Simulation summary

According to vdW-DF-C09, an ultrathin sheet of WMoO6 (Pm, No. 6) (1 layer) (remark: doubtful) has a CBM depth below vacuum of 7.1 eV.

At the DFT (PBE) level, a thin film exposing the (110) face of CoSi (about 10 Å thick, with Ir for the outermost Co) shows an electron work function of 4.5 eV.

According to DFT (PBE), the (110) facet of monteponite (CdO) (5.1 Å film) has a surface energy per unit area of 1.2 J m⁻². In the lab, CdO (Fm-3m) shows a mean surface energy of 0.5 J/m² (rough surface enthalpy from heat of dissolution of powder, heat of solution calorimetry).

At the r2SCAN meta-GGA level, an ultrathin sheet of MoReSe4 (Cm, No. 8) (1 layer) shows a computed E_gap of 0.0 eV.

According to DFT (PBEsol), Mg incorporated on the Ga sublattice in In2GaP3 (I-4m2, No. 119) (under -1% of biaxial strain in the (001) plane (on the ordered crystal's own axes), 1 in 5) has a lattice parameter a of 4.005 angstrom, a c of 17.54 angstrom, a ⟨d_NN⟩ (dopant site, 4-fold coordination) of 2.512 angstrom and a lattice volume change on a per-atom basis of 0.530 %.

According to DFT (PBE), the (001) facet of CdAs (Pbca, No. 61) (12.3 Å film) has a CBM depth below vacuum of 4.1 eV.

At the r2SCAN meta-GGA level, the (010) facet of PdAuSn8 (C222, No. 21) (11.8 Å film) shows an average DOS within approximately ±0.2 eV of the Fermi level of 0.434 states/eV per atom.

At the DFT-LDA level, As incorporated on the Se sublattice (site 1 of 3) in In2Ga2Se3Te (P3m1, No. 156) (1 in 12) (remark: doubtful: it includes the strain energy of another functional's geometry) shows an energy of substitution of 1.4 eV.

According to r²SCAN+D3(BJ), the (001) facet of rock salt GeC (15.2 Å film) (remark: doubtful: it includes the strain energy of another functional's geometry) has a surface energy per unit area of 1.2 J m⁻².

At the SevenNet-l3i5 (machine-learned potential) level, AlHfZrNbO8 (I-4) shows a mean atomic volume of 11 A^3/atom.

According to r2SCAN meta-GGA, Ga2PN (P-4m2, No. 115) (remark: doubtful: it includes the strain energy of another functional's geometry) has an energy of mixing ΔE_mix (reference states: GaP and GaN, both in space group F-43m) of 252.9 meV/atom.

At the PBE+D3(BJ) level, HfZrCl8 (P2, No. 3) (remark: doubtful) shows an electron effective mass of 6.65 m₀.

According to DFT (PBE), Mg2SiGeO6 (Cm, No. 8) (remark: doubtful) has a harmonic average of the effective mass of holes over crystal directions of 2.391 m₀.

At the DFT (PBEsol) level, cubic CdF2 shows a mean atomic volume of 13 A^3/atom. In experiments on it, the volume is 13.03 Å³/atom (diffraction).

At the DFT (PBEsol) level, the (001) facet of rutile VO2 (P42/mnm, No. 136) (5.6 Å film) shows a surface energy per unit area of 1.2 J m⁻².

According to DFT (PBEsol), a neutral Cu vacancy (next to 2 O) in Cu8O3S (P-42m) (24-atom cell, from the pure elements) has a formation energy E_f of 0.6 eV.

At the DFT-LDA level, Pb incorporated on the Ga sublattice in InGaS2 (P63mc, No. 186) (12.5% Pb) shows a computed HOMO-LUMO gap of 0.000 eV.

At the PBE0@PBE level, MgZnO2 (R-3m, No. 166) shows a computed E_gap of 5.2 eV. In experiments on Mg0.5Zn0.5O (alloy), the band gap is 4.5 eV (film).

At the DFT (PBEsol) level, a sheet of Al2In3GaTe2Se4 shows a mean NN distance of 2.560 angstrom, a geometric thickness (center to center of the outermost atoms) of 5.319 angstrom, a lattice parameter a of 3.957 angstrom, a lattice parameter b of 20.55 angstrom, an avg. distance from In to its 4 NNs of 2.696 angstrom and an avg. distance from Al to its 4 NNs of 2.574 angstrom.

At the DFT (PBE) level, MoReS4 (Pmma, No. 51) shows an average DOS within approximately ±0.4 eV of the Fermi level of 0.416 states/eV per atom.

At the DFT (PBEsol) level, the (110) facet of TiVGe2Si2 (F222, No. 22) (10.3 Å film) shows an average DOS within approximately ±0.2 eV of the Fermi level of 0.672 states/eV per atom.

According to PBE+D3(BJ), neutral Zr on the Hf site (site 2 of 2) in HfZrS2Te2 (Pm, No. 6) (24-atom cell, from the pure elements) has a formation energy E_f of -0.1 eV.

At the LAK level, the (110) facet of beta-SbO2 (C2/c, No. 15) (10.1 Å film) shows an electron work function of 5.6 eV.

According to DFT (PBEsol), a neutral Si vacancy defect (next to 2 Co and 2 Ni) in CoNi2Si6 (Immm, No. 71) (36-atom cell) has a mean outward NN displacement Δr around the defect of 0.002 angstrom and a maximum host-atom displacement of 0.042 angstrom.

At the DFT (PBEsol) level, the (0001) facet of Pt3In2 (P63/mmc, No. 194) (20.6 Å film) shows a mean NN distance of 2.724 angstrom, a vertical distance between the film's topmost and bottommost nuclei of 18.51 angstrom and a minimum atomic pair distance r_min of 2.683 angstrom.

According to PBE0, the (001) facet of B20 RuSi (11.8 Å film) has an electron work function of 4.7 eV.

At the r2SCAN meta-GGA level, Ag incorporated on the Cu sublattice in CuCd2GaS4 (I-42m, No. 121) (1 in 5) shows a lattice parameter a of 5.603 angstrom, a c of 11.27 angstrom, a ⟨d_NN⟩ (dopant site, 4-fold coordination) of 2.553 angstrom and a lattice volume change on a per-atom basis of 1.444 %.

According to PET-OMat-S (machine-learned potential), ZrTiSi2 (Pmn21, No. 31) has a wavenumber of the lowest-lying optical phonon at the Brillouin zone centre (negative if imaginary) of 156.2 cm^-1.

According to DFT (PBE), a neutral Ti vacancy defect in hexagonal TiB2 (24-atom cell) has an average DOS within approximately ±0.4 eV of the Fermi level of 0.198 states/eV per atom.

According to DFT (PBEsol), PtNiSi2 (Pmn21, No. 31) has an average DOS within approximately ±0.4 eV of the Fermi level of 0.272 states/eV per atom.

According to DFT-LDA, the (0001) facet of hcp Ag (P63/mmc, No. 194) (4.7 Å film) has an average DOS within approximately ±0.2 eV of the Fermi level of 0.292 states/eV per atom.

At the DFT (PBE) level, the (110) facet of rock salt InP (Fm-3m, No. 225) (9.8 Å film) shows an average DOS within approximately ±0.2 eV of the Fermi level of 0.536 states/eV per atom.